DFT results

Crystal, Symmetry, observed, Functional, Compression modulus [GPa]
orthorhombic VCsOF3, "Pbam, no. 55", -, r2SCAN+rVV10, 39
monoclinic NiErO3, "P2_1/c, no. 14", -, r2SCAN+U, 200
Zr5O2N, C2/c, -, LDA, 198
cubic PtGeTe, "P2_13, no. 198", -, r2SCAN, 121
trigonal Ni2HgSe3, "P-3m1, no. 164", -, r2SCAN+rVV10, 66
tetragonal La2CaO2, "I4/mmm, no. 139", -, r2SCAN, 29
monoclinic AlNi2Si, "P2_1, no. 4", -, r2SCAN, 191
rhombohedral ordered Mg0.8Zn0.2Se, "R3m, no. 160", -, r2SCAN+rVV10, 53
Bi2Ir2O7, Fd-3m, -, r2SCAN+rVV10, 210
Cu3GeSe4, I-42m, -, r2SCAN, 72
Ta4VSi3, I4/mcm, -, r2SCAN, 225
hexagonal SnCu3, "P6_3/mmc, no. 194", SnCu3 (Pmmn): bulk modulus 113.8 GPa (ultrasonic pulse-echo), r2SCAN+rVV10, 132
orthorhombic CoFe14Ge, "Cmmm, no. 65", -, r2SCAN, 174
Sr3Hg3Sn2, Cmcm, -, r2SCAN, 40
orthorhombic HfDy3N4, "Cmmm, no. 65", -, r2SCAN, 203
tetragonal Cu2KSe2, "I4/mmm, no. 139", -, r2SCAN+rVV10, 42
Sc3Bi2Te, P-62m, -, r2SCAN+rVV10, 67
rhombohedral As2Te2S, "R-3m, no. 166", -, r2SCAN+rVV10, 37
orthorhombic Ru2YSiC, "Cmcm, no. 63", -, r2SCAN+rVV10, 200
orthorhombic Zr2MnN3, "Immm, no. 71", -, r2SCAN, 249
MnMgO3 ilmenite, -, -, r2SCAN+U+rVV10, 186
orthorhombic FeHfSi, "Pnma, no. 62", -, r2SCAN, 165
orthorhombic Cu2Ca2Ge3, "Cmcm, no. 63", -, r2SCAN, 74
Ti2ZnN, Cmcm, -, r2SCAN, 165
orthorhombic ScGe3, "Cmcm, no. 63", -, LDA, 95
tetragonal BiPd6Zr, "P4/mmm, no. 123", -, r2SCAN+rVV10, 167
tetragonal Cu2Sc5Sb, "I4/mcm, no. 140", -, PBEsol, 80
orthorhombic perovskite ScNdO3, -, -, r2SCAN+rVV10, 178
tetragonal AlCd2AgTe4, "I-4, no. 82", -, r2SCAN+rVV10, 46
trigonal MgLi4Si, "P-3m1, no. 164", -, r2SCAN, 32
Sr2YAg5S6, C2/m, -, r2SCAN, 63
tetragonal CdAg2GeSe4, "I-4, no. 82", -, r2SCAN, 52